Simulation summary

When WHf₅ (Cmmm) is calculated with LDA, the cell volume per atom is 19.8 Å³/atom. We ran r²SCAN on ZrFeNi3Pd (R3m) and found that its cell volume per atom is 13.6 Å³/atom. We ran MACE-MPA-0 (machine-learned potential) on IrTiO₄ (Pmn2₁) and found that its cell volume per atom is 10.9 Å³/atom. When Ga₂Ag₃Sc₂ (Cmmm) is calculated with MACE-MPA-0 (machine-learned potential), the cell volume per atom is 18.6 Å³/atom. We ran GGA-PBEsol on MgHgTeSe (Pm) and found that its cell volume per atom is 30.6 Å³/atom. When SiSTe (P2₁/c) is calculated with r2SCAN+D3(BJ), the cell volume per atom is 29.1 Å³/atom. When HfTi2Al2 (P4/mbm) is calculated with MACE-MPA-0 (machine-learned potential), the cell volume per atom is 17.4 Å³/atom. We ran r2SCAN+D3(BJ)-ATM on In2Sb2TeS5 (Cm) and found that its cell volume per atom is 25.3 Å³/atom. When Ti₃Zr₂Ge₄ (P2₁/c) is calculated with GGA-PBEsol, the cell volume per atom is 16.6 Å³/atom. When Rh2ZnB (P21/m) is calculated with PET-OMat-S (machine-learned potential), the cell volume per atom is 12.2 Å³/atom. When PdV₂ (P4/nmm) is calculated with GAM, the cell volume per atom is 14.3 Å³/atom. When PtSn4 (Ccce) is measured, the volume is 23.39 Å³/atom (diffraction). When PtSn4 (Ccce) is calculated with N12, the cell volume per atom is 23.4 Å³/atom. When W₂Ta₂Zr₃HfSi₄ (Pm) is calculated with MACE-MPA-0 (machine-learned potential), the cell volume per atom is 17.3 Å³/atom. Measurements on Cs2CeCl6 (P-3m1) find a volume of 32.48 Å³/atom (diffraction). When cesium hexachlorocerate(IV) (Fm3̄m) is calculated with r2SCAN+D4, the cell volume per atom is 33.2 Å³/atom. We ran PET-OMAD-S+D3(BJ) (machine-learned potential) on Cd₄Se₃Te (Cm) and found that its cell volume per atom is 28.6 Å³/atom. We ran HSE06+D3 on Ga₄SeS₃ (C2/m) and found that its cell volume per atom is 23.0 Å³/atom.